| formula | symmetry | case | method | remark | result | measured |
|---|---|---|---|---|---|---|
| TiBr3 | - | sheet | PBE | doubtful | density of states within about 0.4 eV of the Fermi level 0.769 states/eV per atom; spin polarisation near the Fermi level 98.21 % | - |
| PdCu<sub>3</sub> | P4/mmm | Vac<sub>Cu</sub> (q = 0) defect (site 1 of 2), -2% biaxial (001) strain, 32-atom supercell, Pd-rich conditions | PBEsol | - | defect formation energy 1.27 eV | - |
| theta-CuGa<sub>2</sub> | P4/mmm | Ni<sub>Cu</sub> defect, substituted fraction x = 1/8 | r2SCAN | - | density of states within about 0.4 eV of the Fermi level 0.236 states/eV per atom | - |
| LaBN<sub>2</sub> | P-1 | S<sub>N</sub> defect (site 5 of 6), substituted fraction x = 1/12 | PBEsol | - | calculated widest gap near the Fermi level 1.818 eV; calculated gap between filled and empty levels 0.000 eV | - |
| (100) D022 vanadium trialuminide surface | I4/mmm | 7.5 Å thick film | PBE | - | mean distance to the nearest neighbour 2.665 Å; distance between the film's outermost nuclei 5.814 Å; shortest distance between two atoms 2.603 Å | - |
| Al3InP4 | P-43m | - | MS2 | doubtful: it includes the strain energy of another functional's geometry | energy of formation -0.63 eV per atom | - |
| bismuth oxysulfide (Bi<sub>2</sub>O<sub>2</sub>S) | I4/mmm | Vac<sub>Bi</sub> (q = 0) defect, 25 atoms per supercell, pure elements as reference | PBE | doubtful: it includes the strain energy of another functional's geometry | defect formation energy 4.62 eV | - |
| dimanganese arsenide (Mn<sub>2</sub>As) | P4/nmm | (100) facet, 5.3 Å thick film | PBEsol | - | density of states within about 0.2 eV of the Fermi level 0.926 states/eV per atom; spin polarisation near the Fermi level -2.38 %; largest spin moment on one atom 3.156 μB | - |
| SrCdAs<sub>2</sub>O<sub>7</sub> | P-1 | - | PBEsol | - | volume 13.7 Å³ per atom | - |
| TiMoN2 | P-3m1 | (10-10) surface, 7.4 Å film | PBE | - | density of states within about 0.2 eV of the Fermi level 0.577 states/eV per atom | - |
| beta-Ge3N4 | P63/m | (0001) surface, 7.7 Å film | PBE+D3(BJ) | - | ionization potential 5.96 eV | - |
| ordered Sc<sub>0.75</sub>In<sub>0.25</sub>N | Cmmm | Vac<sub>Sc</sub> (q = 0) defect (site 2 of 2), 32 atoms per supercell, pure elements as reference | PBE | doubtful: it includes the strain energy of another functional's geometry | defect formation energy 8.84 eV | - |
| ordered Si<sub>0.5</sub>Ge<sub>0.5</sub> | R-3m | Ge<sub>Si</sub> (q = 0) defect, 64-atom simulation cell, Ge-rich chemical potentials | r2SCAN | doubtful: it includes the strain energy of another functional's geometry | defect formation energy 0.04 eV | - |
| C15 ZrMo<sub>2</sub> | Fd-3m | Vac<sub>Zr</sub> (q = 0) defect, cell size N<sub>atoms</sub> = 24 | r2SCAN | - | mean outward shift of the defect site's first shell of neighbours -0.011 Å; largest shift of a host atom 0.018 Å | - |
| sphalerite-type cadmium selenide | - | Ag<sub>Cd</sub> defect, substituted fraction x = 1/16 | HSEsol | doubtful | calculated widest gap near the Fermi level 0.882 eV; net spin moment of the cell 1 μB | undoped CdSe (sphalerite, F-43m): band gap 1.7 eV (300 K, direct) |
| ordered Ta<sub>0.5</sub>Nb<sub>0.5</sub>Fe<sub>2</sub>Al | R-3m | - | PBE | - | bulk modulus 217 GPa | - |
| zinc-blende magnesium selenide | - | - | PBE+D3 | - | volume 26.0 Å³ per atom | - |
| ReSTe | I-4m2 | Vac<sub>Te</sub> (q = 0) defect, 24 atoms per supercell, pure elements as reference | PBE | - | defect formation energy 2.22 eV | - |
| triclinic CaGe<sub>2</sub>O<sub>5</sub> | - | - | PBEsol | - | volume 11.4 Å³ per atom | volume 11.35 Å³/atom (diffraction) |
| AlB2-type titanium diboride | P6/mmm | H<sub>i</sub> (q = 0) defect, 24-atom simulation cell, Ti-rich chemical potentials | PET-OMAD-S (machine-learned potential) | - | defect formation energy 1.10 eV | - |
| SnGe<sub>2</sub>Sb<sub>6</sub>Te<sub>12</sub> | - | sheet | HSE06@PBE | - | electron affinity 4.05 eV | - |
| Pd<sub>2</sub>In<sub>3</sub> | P-3m1 | Zn<sub>In</sub> defect (11-fold site), substituted fraction x = 1/18 | PBEsol | doubtful: it includes the strain energy of another functional's geometry | substitution energy 0.30 eV | - |
| Ti2N | I41/amd | (001) surface, 6.5 Å film | RPBE | - | density of states within about 0.2 eV of the Fermi level 0.659 states/eV per atom | - |
| ordered Al<sub>0.5</sub>In<sub>0.5</sub>Sb | P-4m2 | - | r2SCAN | - | density 4.965 g/cm³; mean distance to the nearest neighbour 2.726 Å; mean distance from In to its 4 nearest neighbours 2.818 Å; mean distance from Al to its 4 nearest neighbours 2.695 Å | - |